crystal, symmetry, case, functional, remark, result, expt.
Hf2TiO6, Immm, -, DFT (r2SCAN), -, formation enthalpy -3.6 eV per atom, -
Cu2ZnSnS4, I-4, -, DFT-PBE, -, volume 20 Å^3/atom, "volume = 20.02 Å³/atom (293 K, diffraction)"
KBiHf2Se6, P4/mmm, -, DFT-PBEsol, doubtful, DOS within ~0.2 eV of E_F 0.152 states/eV per atom, -
NbMo, Cmmm, -, DFT-PBEsol, -, lowest zone-center optical phonon frequency (negative if imaginary) 194.9 1/cm, -
Mn2BiCl, P4mm, -, rev-vdW-DF2, doubtful, DOS within ~0.4 eV of E_F 0.694 states/eV per atom, -
TiSiO4, P-6m2, -, DFT (LDA), -, calculated smallest direct gap 3.995 eV, -
Zr2SnPtSe8, -, isolated sheet, HSE06@PBE, "doubtful: the k-points may have missed a band edge, or a crossing of bands", EA 4.9 eV, -
MoRe6Co, P-6m2, +3% biaxial strain in the (11-20) plane, DFT-PBEsol, -, "strain energy per atom 44.64 meV/atom; average in-plane normal stress (+ tensile, − compressive) 16.14 GPa", -
A15 Zr3Sn, -, -, DFT-PBE, -, formation enthalpy -0.4 eV per atom, -
ThFe2, Fd-3m, -, DFT (r2SCAN), -, volume 17 Å^3/atom, ThFe2 (I4/mmm): volume = 26.69 Å³/atom (diffraction)
MoP2 (molybdenum diphosphide), C2/m, -, MS2, doubtful: it includes the strain energy of another functional's geometry, formation enthalpy -0.5 eV per atom, -
HfMoNi, Imma, -0.5% biaxial strain in the (001) plane, SevenNet-0 (machine-learned potential), -, volume 16 Å^3/atom, -